Computed values

r2SCAN+rVV10 gives K3Cu3As2 in R-3m, No. 166 a computed bandgap of 1.36 eV.
r2SCAN gives Zr2CP in P6_3/mmc, No. 194 a computed bandgap of 0.00 eV.
HSE06 predicts that Na3La3Sn2Se8 in C2, No. 5 has a computed bandgap of 1.56 eV.
r2SCAN gives LiCdAs in P4/nmm, No. 129 a computed bandgap of 0.50 eV.
r2SCAN predicts that ZnSiSbAs in Cc has a computed bandgap of 1.11 eV.
optB86b-vdW predicts that SbTe3 in P-3m1, No. 164 has a computed bandgap of 0.06 eV.
r2SCAN+rVV10 predicts that LiInP2Se6 in P-31c, No. 163 has a computed bandgap of 1.46 eV.
HSE06 gives Cs3Au3Sb2 in R-3m, No. 166 a computed bandgap of 1.70 eV.
HSE06 predicts that cubic antiperovskite Ba3BiN has a computed bandgap of 0.51 eV.
DD-r2SCANH with spin-orbit coupling predicts that AgAuF4 (silver tetrafluoroaurate) in P4/mbm, No. 127 has a computed bandgap of 3.35 eV.
DD-r2SCANH with spin-orbit coupling gives CdZn(SCN)4 (zinc cadmium thiocyanate) in P-1, No. 2 a computed bandgap of 5.65 eV.
r2SCAN+rVV10 predicts that TaSeCl3 in Cmce has a computed bandgap of 0.76 eV.
HSE06 gives AlSnF5 in P4, No. 75 a computed bandgap of 5.32 eV.
HSE06 gives Pr2O2Te (praseodymium oxytelluride) in I4/mmm, No. 139 (remark: 4f levels left out) a computed bandgap of 2.41 eV. When Pr2O2Te (I4/mmm) is measured, the band gap is 2.6 eV (powder, diffuse reflectance).
r2SCAN predicts that BaTiS3 (barium titanium sulfide) in Pnma, No. 62 has a computed bandgap of 0.25 eV. Measurements on BaTiS3 (quasi-1D hexagonal, P63cm) find a band gap of 0.35 eV (polarised infrared transmission).
HSE06 gives rock-salt sodium fluoride in Fm-3m, No. 225 a computed bandgap of 8.73 eV. As measured, it has a band gap of 11.5 eV (approximate value).
vdW-DF-cx gives SrPbS2 in R-3m, No. 166 a computed bandgap of 1.73 eV.
HSE06 gives LaAgO2 in I4_1/amd, No. 141 a computed bandgap of 1.52 eV.
r2SCAN+rVV10 predicts that Cs2LiLuBr6 in Fm-3m, No. 225 has a computed bandgap of 4.86 eV.
r2SCAN+rVV10 predicts that Cs3SbTe3 in R3m, No. 160 has a computed bandgap of 1.44 eV.
r2SCAN predicts that RbSeO2F in Pc, No. 7 has a computed bandgap of 3.22 eV.
DD-RSH-CAM with spin-orbit coupling gives NaZnP in P4/nmm, No. 129 a computed bandgap of 2.20 eV.
r2SCAN+rVV10 gives Sn2AsI2 in P-3m1, No. 164 a computed bandgap of 0.00 eV.
PBE predicts that LuBr2 in P63/mmc has a computed bandgap of 0.27 eV.